Calculated properties

PtAg2 (Immm) / r2SCAN+rVV10 / energy of formation: 0.0 eV/atom
Ba₂₀Ca₂₀Mg₁₉Si₃P₃₈ (Cm, monoclinic), no spin / LAK / energy of formation: -1.2 eV/atom
CoRuSi₂ (P2₁, monoclinic) / r2SCAN / energy of formation: -0.6 eV/atom
rock-salt ErSb / r2SCAN / energy of formation: -1.3 eV/atom; vs measured: formation enthalpy -226.7 kJ/mol (EMF)
Cu₄ZnSi₂S₇ (Cc, monoclinic) / HSE06 / energy of formation: -0.6 eV/atom
Ca₆Ni₂Zn₃As₆ (P6̄2m, hexagonal) / r2SCAN+rVV10 / energy of formation: -0.9 eV/atom
YZrAsS (P4/nmm, tetragonal) / r2SCAN / energy of formation: -1.8 eV/atom
Y₃BO₆ (Cmc2₁, orthorhombic) / r2SCAN / energy of formation: -3.5 eV/atom
MnFe3N4 (P4mm) / r2SCAN / energy of formation: -0.1 eV/atom
Hf₄Zr₂Sn₃N₄ (P6̄m2, hexagonal), no spin / r2SCAN / energy of formation: -1.2 eV/atom
ScAs₅O₁₄ (P2₁, monoclinic) / r2SCAN / energy of formation: -1.6 eV/atom
CaGeO₃ (R3̄, rhombohedral) / r2SCAN / energy of formation: -2.5 eV/atom; vs measured: CaGeO3 (P-1): formation enthalpy -1280 kJ/mol (298 K, thermochemical tables)
NdTaO4 (P2) / r2SCAN / energy of formation: -3.5 eV/atom
V3Re4N5 (P-6m2) / r2SCAN / energy of formation: -0.6 eV/atom
Zr₅Hg₄C₂N₂ (R3̄m, rhombohedral) / r2SCAN / energy of formation: -1.0 eV/atom
NaScSe₂ (R3̄m, rhombohedral) / r2SCANh / energy of formation: -1.9 eV/atom